First-principles data

[r2SCAN+D3(BJ)] Sc5Nb2O12 in C2/m, -1% biaxial strain in the (100) plane: volume per atom = 11 Å3/atom
[PET-MAD-S 1.6 (machine-learned potential)] tetragonal BaZrN2 in P4/nmm, No. 129: volume per atom = 18 Å3/atom
[SevenNet-l3i5 (machine-learned potential)] tetragonal CaTi2Ir2 in I4/mmm, No. 139, P = 7.5 GPa: volume per atom = 19 Å3/atom
[GGA-PBEsol] CaF2 in Fm-3m, -1.5% uniaxial strain along [111]: volume per atom = 13 Å3/atom [experiment: unstrained CaF2 (Fm-3m): volume 13.59 Å³/atom (diffraction)]